Calculated properties

CdCaBaPAs(110) surface (space group Cmc2₁, #36), t_film = 12.7 Å by LDA (remark: doubtful: it includes the strain energy of another functional's geometry) → surface energy 0.95 J/m²
SnWS₄ (space group Cm, #8) by r²SCAN → density of states within about 0.4 eV of the Fermi level 0.291 states/eV per atom
CoCrP2 (space group P21/m), (001) surface, 11.6 Å film by GGA-PBEsol → work function 5.21 eV
Al₃GaN₂P₂(112̄0) surface (space group P3m1, #156), t_film = 7.0 Å by PET-OMAD-S (machine-learned potential) → surface energy 0.61 J/m²
Cu3PSe4 (space group Pmn21), Re substituting for Cu (site 1 of 2), 1 in 12 by r²SCAN → calculated gap between filled and empty levels 0.019 eV
BaP₂O₄H₄ (space group Ccce, #68), V_H⁰, 44-atom host supercell, chemical potentials taken from the elemental phases by BEEF-vdW (remark: doubtful: it includes the strain energy of another functional's geometry) → formation energy 1.33 eV
Zr₂Hf₃Ge₃ (space group P6₃/mcm, #193), Ga_Ge, 1 in every 12 substituted by GGA-PBEsol → substitution energy 0.63 eV
V3S4 (space group C2/m) by GGA-PBEsol (remark: not the ground state) → lattice constant a 12.34 Å, lattice constant b 3.180 Å, lattice constant c 5.781 Å, density 4.549 g/cm³, mean distance to the nearest neighbour 2.325 Å, β of the conventional cell 115.2 ° [experiment: a = 12.599, b = 3.282, c = 5.867 Å (diffraction, on the paper's own axes)]
HfNiAuAl (space group P-3m1), (10-10) surface, 7.3 Å film by HISS (remark: doubtful: it includes the strain energy of another functional's geometry) → surface energy 2.32 J/m²
T2-Ta₅B₂Si, V_Ta⁰ (9-fold site), 32-atom supercell by r²SCAN → mean outward shift of the defect site's first shell of neighbours -0.024 Å, largest shift of a host atom 0.165 Å
InPd₁₂Sc₃ (space group P4/mmm, #123) by GGA-PBEsol → bulk modulus 169 GPa
La3Zn8In3 (space group C2/m), neutral La-on-In antisite (8-fold site), 28-atom cell by r²SCAN → density of states within about 0.4 eV of the Fermi level 0.511 states/eV per atom
SnCs₂Br₄I₂ (space group I4/mmm, #139) by r²SCAN → volume 40.1 Å³ per atom
Ga₂ZnS₂Te₂ (space group P1, #1), V_S⁰ (site 2 of 2), 35-atom host supercell, chemical potentials taken from the elemental phases by PET-OMAD-S+D3(BJ) (machine-learned potential) → formation energy 2.82 eV
YSrF₅ (space group C2/c, #15), H_F (2-fold site), 1 in every 20 substituted by GGA-PBEsol → substitution energy 5.01 eV
PuIr2Si2 (space group P4/nmm), (100) surface, 6.1 Å film by r²SCAN (remark: not the ground state) → net magnetic moment 1.08 μB per atom
ScCu2AlGa2 (space group Cccm) by r2SCAN+SOC → volume 15.3 Å³ per atom
PtRu₃GeSi₃, slab model of the (110) surface, about 11 Å thick, with gallium in place of the outermost silicon by GGA-PBEsol → density of states within about 0.2 eV of the Fermi level 0.368 states/eV per atom
tetragonal silver tantalate(100) surface, t_film = 5.5 Å by r2SCAN+rVV10 (remark: doubtful: it includes the strain energy of another functional's geometry) → surface energy 1.20 J/m²
NaSO₂Br(010) surface (space group P2₁/m, #11), t_film = 5.5 Å by r²SCAN → electron affinity 4.40 eV
SnGaTe (space group R3̄m, #166), two-dimensional (2D) nanosheet, thickness of 2 layers by rVV10 → density of states within about 0.2 eV of the Fermi level 0.147 states/eV per atom
β-LFP by r²SCAN (remark: doubtful: the run may have ended in a false, metastable or unconverged electronic or spin state) → calculated widest gap near the Fermi level 0.581 eV, calculated gap between filled and empty levels 0.464 eV
WV₂TiN₂(100) surface (space group Imm2, #44), t_film = 5.9 Å by HSE06 → calculated band gap 0.00 eV
Ba2RhPdGa (space group P4/nmm), Rb substituting for Ba (10-fold site), 25% Rb by HISS → density of states within about 0.4 eV of the Fermi level 0.367 states/eV per atom
Ag₈Cr (space group I4/mmm, #139) by PBEsol+DMFT → largest lasting moment of a d shell in the paramagnet 4.605 μB, largest instantaneous moment of a d shell 4.650 μB
Al₃Ga₂Ba₃ (space group P6₃/mmc, #194) by r²SCAN → density of states within about 0.4 eV of the Fermi level 0.405 states/eV per atom
VTi₂O₆ (space group Pnnm, #58) by GGA-PBEsol → lowest optical phonon at the zone centre (negative if imaginary) 72.85 cm⁻¹
Zn₃Mg₄O₇ (space group R3, #146), V_O⁰ (site 1 of 3), 28-atom host supercell, chemical potentials taken from the elemental phases by MACE-MPA-0 (machine-learned potential) → formation energy 5.96 eV
ZrHf₅C₃N₃ (space group Amm2, #38), V_C⁰ (next to 6 Hf), 24-atom supercell by optB88-vdW → density of states within about 0.4 eV of the Fermi level 0.263 states/eV per atom
HfBr2I2 (space group P2/c), neutral Br vacancy, 30-atom cell, from the pure elements by GGA-PBEsol (remark: doubtful: it includes the strain energy of another functional's geometry) → formation energy 3.00 eV
ZnAuYLa (space group P4mm, #99) by HSE06 → density of states within about 0.2 eV of the Fermi level 0.613 states/eV per atom, mean Fermi velocity 3.943 10⁵ m/s
IrTaGe (space group Pnma, #62) by BLYP (remark: doubtful: it includes the strain energy of another functional's geometry) → formation energy -0.20 eV per atom